Computed values

Q: What does revTPSS give for δ-MoN in #186?
A: The modulus of elasticity in shear (isotropic) is 226 GPa, the isotropic Young's modulus is 560 GPa, the isotropic transverse contraction ratio is 0.237, the C11 is 565 GPa, the C12 is 200 GPa and the C13 is 236 GPa.
Experimentally, it has a shear modulus of 190 GPa (ultrasonic sound velocities).

Task: estimate the B3LYP result for alpha-Al2O3 in R-3c.
Answer: modulus of elasticity in shear (isotropic) 156 GPa, isotropic Young's modulus 387 GPa, isotropic transverse contraction ratio 0.240, C11 486 GPa, C12 160 GPa and C13 111 GPa
Experiment gives Al2O3 (R-3c) a shear modulus of 162 GPa (α (corundum), ceramic, 99.9% pure), a Young's modulus of 380 GPa (FP fiber), a Poisson's ratio of 0.27 (hexagonal, single crystal), a C11 of 495 GPa (sapphire, 293 K), a C12 of 164 GPa (corundum, single crystal, 293 K, ultrasonic) and a C13 of 111 GPa (trigonal, single crystal, 298 K, adiabatic).

Task: estimate the BEEF-vdW result for layered perovskite Sr2RuO4 in I4/mmm.
Answer: modulus of elasticity in shear (isotropic) 64.1 GPa, isotropic Young's modulus 164 GPa, isotropic transverse contraction ratio 0.278, C11 227 GPa, C12 83.9 GPa and C13 69.2 GPa
As measured, it has a shear modulus of 66.8 GPa (a Voigt average, at room temperature, from the elastic constants, on a single crystal), a C11 of 232 GPa (single crystal, 300 K, resonant ultrasound spectroscopy), a C12 of 128 GPa (single crystal, 4 K, pulse-echo ultrasound) and a C13 of 71 GPa (300 K, resonant ultrasound spectroscopy).

Task: estimate the DFT (PBE) result for rock-salt EuSe in Fm-3m.
Answer: modulus of elasticity in shear (isotropic) 31.8 GPa, isotropic Young's modulus 76.6 GPa, isotropic transverse contraction ratio 0.206, C11 113 GPa, C12 8.6 GPa and C13 8.6 GPa
In experiments on it, the C11 is 116 GPa (cubic, 77 K) and the C12 is 12 GPa (cubic, 77 K).

Q: What does r²SCAN+rVV10 give for beta-Ga2O3 in C2/m?
A: The modulus of elasticity in shear (isotropic) is 79.9 GPa, the isotropic Young's modulus is 210 GPa, the isotropic transverse contraction ratio is 0.312, the C11 is 246 GPa, the C12 is 127 GPa and the C13 is 143 GPa.
When it is measured, the shear modulus is 88 GPa (β, 298 K, Voigt average of measured single-crystal stiffnesses), the Young's modulus is 209.3 GPa (single crystal, resonant ultrasound spectroscopy) and the Poisson's ratio is 0.31 (single crystal, resonant ultrasound spectroscopy).

Q: What does LAK give for rock-salt RbF in Fm-3m?
A: The modulus of elasticity in shear (isotropic) is 16.2 GPa, the isotropic Young's modulus is 42.4 GPa, the isotropic transverse contraction ratio is 0.304, the C11 is 78.5 GPa, the C12 is 15.0 GPa and the C13 is 15.0 GPa.
In experiments on RbF (Fm-3m), the shear modulus is 13 GPa (rocksalt), the Young's modulus is 33.35 GPa (NaCl structure, polycrystal, 298 K, Voigt-Reuss-Hill average of single-crystal constants, from single-crystal elastic constants), the Poisson's ratio is 0.299 (NaCl structure, polycrystal, 298 K, Voigt-Reuss-Hill average of single-crystal constants, from single-crystal elastic constants), the C11 is 57 GPa (rock salt, single crystal) and the C12 is 13.95 GPa (NaCl structure, single crystal, 298 K, adiabatic, ultrasonic).

Q: What does optB86b-vdW give for Mo2BC in #63?
A: The modulus of elasticity in shear (isotropic) is 189 GPa, the isotropic Young's modulus is 475 GPa, the isotropic transverse contraction ratio is 0.257, the C11 is 538 GPa, the C12 is 211 GPa and the C13 is 224 GPa.
Experiment gives Mo2BC (Cmcm) a Young's modulus of 460 GPa (orthorhombic).

Q: What does revPBE give for B3 BeTe?
A: The modulus of elasticity in shear (isotropic) is 39.4 GPa, the isotropic Young's modulus is 94.7 GPa, the isotropic transverse contraction ratio is 0.203, the C11 is 92.6 GPa, the C12 is 33.6 GPa and the C13 is 33.6 GPa.
Measurements on BeTe (F-43m) find a C11 of 89 GPa (film, Raman frequencies of folded acoustic phonons).

Task: estimate the vdW-DF2 result for akimotoite (MgSiO3) in R-3.
Answer: modulus of elasticity in shear (isotropic) 110 GPa, isotropic Young's modulus 275 GPa, isotropic transverse contraction ratio 0.244, C11 396 GPa, C12 130 GPa and C13 62.3 GPa
Experiment gives it a shear modulus of 132 GPa (ilmenite, 298 K, Voigt-Reuss-Hill average), a Poisson's ratio of 0.24 (akimotoite), a C11 of 457 GPa (single crystal, Brillouin spectroscopy at room conditions), a C12 of 153 GPa (single crystal, Brillouin spectroscopy at room conditions) and a C13 of 70 GPa (ilmenite, single crystal). Experiment gives MgSiO3 (phase not stated) a Young's modulus of 90 GPa (ceramic).

Task: estimate the revTPSS result for hexagonal ReB2.
Answer: modulus of elasticity in shear (isotropic) 289 GPa, isotropic Young's modulus 684 GPa, isotropic transverse contraction ratio 0.184, C11 672 GPa, C12 178 GPa and C13 132 GPa
When it is measured, the shear modulus is 276 GPa (polycrystal, 300 K, resonant ultrasound spectroscopy), the Young's modulus is 642 GPa (polycrystal, 300 K, resonant ultrasound spectroscopy), the Poisson's ratio is 0.21 (hexagonal ReB2 type, 295 K, resonant ultrasound spectroscopy), the C11 is 674 GPa (hexagonal ReB2 type, 295 K, resonant ultrasound spectroscopy), the C12 is 192 GPa (hexagonal ReB2 type, 295 K, resonant ultrasound spectroscopy) and the C13 is 185 GPa (295 K, resonant ultrasound spectroscopy).

Q: What does optB86b-vdW give for NH4Cl in P-43m?
A: The modulus of elasticity in shear (isotropic) is 15.3 GPa, the isotropic Young's modulus is 38.7 GPa, the isotropic transverse contraction ratio is 0.262, the C11 is 47.8 GPa, the C12 is 16.8 GPa and the C13 is 16.8 GPa.

Task: estimate the vdW-DF2 result for chalcopyrite CuGaSe2.
Answer: modulus of elasticity in shear (isotropic) 23.2 GPa, isotropic Young's modulus 59.6 GPa, isotropic transverse contraction ratio 0.284, C11 65.8 GPa, C12 36.4 GPa and C13 36.4 GPa

Task: estimate the r²SCAN+rVV10 result for monoclinic CePO4.
Answer: modulus of elasticity in shear (isotropic) 57.4 GPa, isotropic Young's modulus 149 GPa, isotropic transverse contraction ratio 0.301, C11 267 GPa, C12 75.8 GPa and C13 74.0 GPa
Experimentally, it has a shear modulus of 58 GPa (polycrystal) and a Young's modulus of 150 GPa (polycrystal).

Q: What does DFT (PBEsol) give for sursassite Mn2Al3Si3O11(OH)3?
A: The modulus of elasticity in shear (isotropic) is 77.4 GPa, the isotropic Young's modulus is 196 GPa, the isotropic transverse contraction ratio is 0.266, the C11 is 218 GPa, the C12 is 92.6 GPa and the C13 is 83.6 GPa.

Task: estimate the HSE06+D3 result for CrOCl in #59.
Answer: modulus of elasticity in shear (isotropic) 36.2 GPa, isotropic Young's modulus 87.6 GPa, isotropic transverse contraction ratio 0.210, C11 200 GPa, C12 34.9 GPa and C13 15.1 GPa

Task: estimate the r²SCAN+rVV10 result for Ti2AlN in #194.
Answer: modulus of elasticity in shear (isotropic) 132 GPa, isotropic Young's modulus 315 GPa, isotropic transverse contraction ratio 0.192, C11 344 GPa, C12 73.3 GPa and C13 95.6 GPa
In experiments on it, the shear modulus is 120 GPa (speed of sound), the Young's modulus is 235 GPa (ceramic, approximate, 96 wt% pure, hot-pressed at 1300 C, ultrasonic) and the Poisson's ratio is 0.18 (MAX phase, hexagonal).

Q: What does BLYP give for hexagonal WC in P-6m2?
A: The modulus of elasticity in shear (isotropic) is 253 GPa, the isotropic Young's modulus is 611 GPa, the isotropic transverse contraction ratio is 0.209, the C11 is 636 GPa, the C12 is 208 GPa and the C13 is 152 GPa.
In experiments on it, the shear modulus is 270 GPa (298 K), the Young's modulus is 710 GPa, the Poisson's ratio is 0.22 (hexagonal), the C11 is 720 GPa (single crystal, ultrasonic pulse-echo), the C12 is 254 GPa (single crystal, ultrasonic pulse-echo) and the C13 is 267 GPa (single crystal).

Task: estimate the BEEF-vdW result for orthorhombic BeSiN2.
Answer: modulus of elasticity in shear (isotropic) 178 GPa, isotropic Young's modulus 419 GPa, isotropic transverse contraction ratio 0.181, C11 491 GPa, C12 116 GPa and C13 69.7 GPa

Task: estimate the HSE06+D3 result for antifluorite Li2O.
Answer: modulus of elasticity in shear (isotropic) 87.8 GPa, isotropic Young's modulus 204 GPa, isotropic transverse contraction ratio 0.164, C11 242 GPa, C12 31.3 GPa and C13 31.3 GPa
Experiment gives Li2O (Fm-3m) a Young's modulus of 140 GPa (ceramic), a C11 of 202 GPa (300 K, inelastic neutron scattering) and a C12 of 25 GPa.

Task: estimate the vdW-DF2 result for RhAs3 in #204.
Answer: modulus of elasticity in shear (isotropic) 58.2 GPa, isotropic Young's modulus 142 GPa, isotropic transverse contraction ratio 0.217, C11 166 GPa, C12 41.9 GPa and C13 41.9 GPa

Q: What does r²SCAN+D3 give for cubic MnV2O4 (remark: D3 may have made this false)?
A: The modulus of elasticity in shear (isotropic) is 46.6 GPa, the isotropic Young's modulus is 129 GPa, the isotropic transverse contraction ratio is 0.382, the C11 is 219 GPa, the C12 is 162 GPa and the C13 is 162 GPa.

Task: estimate the HSE06+D3 result for hexagonal La2O3 in P-3m1.
Answer: modulus of elasticity in shear (isotropic) 49.7 GPa, isotropic Young's modulus 132 GPa, isotropic transverse contraction ratio 0.331, C11 232 GPa, C12 137 GPa and C13 91.5 GPa

Q: What does PBE+D3 give for cubic perovskite KMnF3 in Pm-3m?
A: The modulus of elasticity in shear (isotropic) is 27.0 GPa, the isotropic Young's modulus is 70.7 GPa, the isotropic transverse contraction ratio is 0.309, the C11 is 107 GPa, the C12 is 39.4 GPa and the C13 is 39.4 GPa.
Experiment gives it a shear modulus of 32.5 GPa (VRH average of elastic constants of Aleksandrov et al.), a Poisson's ratio of 0.294 (perovskite, single crystal, 298 K, Hill average of single-crystal constants, ultrasonic pulse), a C11 of 115.3 GPa (perovskite, 293 K, sound velocity) and a C12 of 40.5 GPa (cubic, single crystal, Brillouin scattering).

Task: estimate the AM05 result for rock-salt BaSe.
Answer: modulus of elasticity in shear (isotropic) 22.0 GPa, isotropic Young's modulus 55.2 GPa, isotropic transverse contraction ratio 0.256, C11 85.2 GPa, C12 13.8 GPa and C13 13.8 GPa